Computed values

Formula; Space group; Case; Functional; Remark; Result; measured
AgBiCr2O8; I-4; +1.8% shear strain between [100] and [001]; DFT (PBEsol); -; "energy relative to the unstrained cell 0.352 meV/atom; shear stress 0.512 GPa"; -
LiS4Zr2; C2/m; -2.4% biaxial strain in the (100) plane; DFT (PBEsol); -; volume 19 Å³ per atom; -
In4Te2SeS; P3m1; -; PBE+D3(BJ); without LO-TO splitting; highest zone-center phonon frequency 228 cm⁻¹; -
As2GaIn6P5; I4mm; +0.8% biaxial strain in the (001) plane; r2SCAN meta-GGA; -; "energy relative to the unstrained cell 0.847 meV/atom; mean in-plane stress, positive in tension 0.790 GPa"; -
Ge2Hf2NiPt; P-4m2; -; DFT (PBE); -; volume 18 Å³ per atom; -
Na3Cl2I; P-6m2; -; MACE-MPA-0+D3(BJ) (machine-learned potential); -; volume 26 Å³ per atom; -
MnSi2; I4/mmm; -; r2SCAN meta-GGA; -; formation energy -0.2 eV per atom; -
Cd2CuGaS4; I-42m; -3.6% biaxial strain in the (100) plane; r2SCAN meta-GGA; -; volume 21 Å³ per atom; -
MgCdTe2; P3m1; +0.75% biaxial strain in the (0001) plane; PET-MAD-S 1.6 (machine-learned potential); -; "energy relative to the unstrained cell 0.784 meV/atom; mean in-plane stress, positive in tension 0.489 GPa"; -
Ge3Si; P-4m2; -; DFT (PBEsol); -; "elastic constant C33 125.4 GPa; elastic constant C44 64.85 GPa; Poisson's ratio (Hill average) 0.212; Vickers hardness (empirical estimate) 7.973 GPa; longitudinal speed of sound in a polycrystal 5.577 km/s; transverse speed of sound in a polycrystal 3.372 km/s"; -
Hf2NbO8Zr; Pmm2; -; DFT (PBEsol); -; "density 8.621 g/cm³; mean distance to the nearest neighbour 2.057 Å; lattice constant a 3.556 Å; lattice constant b 3.556 Å; lattice constant c 10.19 Å; mean distance from the Nb site to its 4 nearest neighbours 2.039 Å"; -
Mg4SSeTe2; R3m; -; DFT (PBEsol); -; hole mass (harmonic mean over directions) 0.475 m_e; -
MoN2Ti; P-6m2; +0.5% uniaxial strain along [0001]; DFT-LDA; -; density of states within about 0.2 eV of the Fermi level 0.460 states/eV per atom; -
CsCl-type AlRu; -; -; r2SCAN meta-GGA; -; volume 13 Å³ per atom; volume = 13.39 Å³/atom (diffraction)
Bi2MgPb; P4/mmm; +2.4% biaxial strain in the (001) plane; DFT (PBEsol); -; strain normal to the (001) plane -2.754 %; -
HfO8SiZr2; Cmm2; -; MACE-MPA-0 (machine-learned potential); -; bulk modulus 205 GPa; -